According to r²SCAN, TaNb2N3 (tantalum niobium nitride) (space group Immm, No. 71) (at a pressure of 6 GPa) has a cell volume per atom of 10.6 Å3/atom.
According to PBEsol, ordered GaP0.5As0.5 (space group Cm, No. 8) has a cell volume per atom of 21.5 Å3/atom.
According to SevenNet-l3i5 (machine-learned potential), Ba3CdF8 (barium cadmium fluoride) (space group Pm, No. 6) has a cell volume per atom of 17.6 Å3/atom.
At the MACE-MPA-0 (machine-learned potential) level, TiSiO4 (space group Pmn21, No. 31) shows a cell volume per atom of 9.3 Å3/atom.
At the PBE level, Hg2CdTe3 (mercury cadmium telluride) (space group Imm2, No. 44) shows a cell volume per atom of 36.7 Å3/atom.
According to PBEsol, InGa2AlSb4 (indium gallium aluminum antimonide) (space group R3m, No. 160) (uniaxially strained by -3% along [0001]) has a cell volume per atom of 29.8 Å3/atom.
According to PBE+D3, Cu3PBi (space group P-6m2, No. 187) has a cell volume per atom of 19.9 Å3/atom.
At the PBE level, Lu3MnFe2Sn6 intermetallic (space group Cmmm, No. 65) shows a cell volume per atom of 21.1 Å3/atom.
At the GFN1-xTB (tight binding) level, Co4NiSi10 (space group C2/m) (-0.8% uniaxial strain along [001]) shows a cell volume per atom of 13.8 Å3/atom.
According to SevenNet-0 (machine-learned potential), VW3Ge4Si4 (space group Imm2, No. 44) has a cell volume per atom of 14.3 Å3/atom.
According to PET-OMat-S (machine-learned potential), Pt3Fe intermetallic (space group Cmmm, No. 65) has a cell volume per atom of 14.9 Å3/atom. In the lab, Pt3Fe (Pm-3m) shows a volume of 14.42 Å³/atom (diffraction).
At the PBEsol level, Al2PBi (space group P3m1, No. 156) shows a cell volume per atom of 25.7 Å3/atom.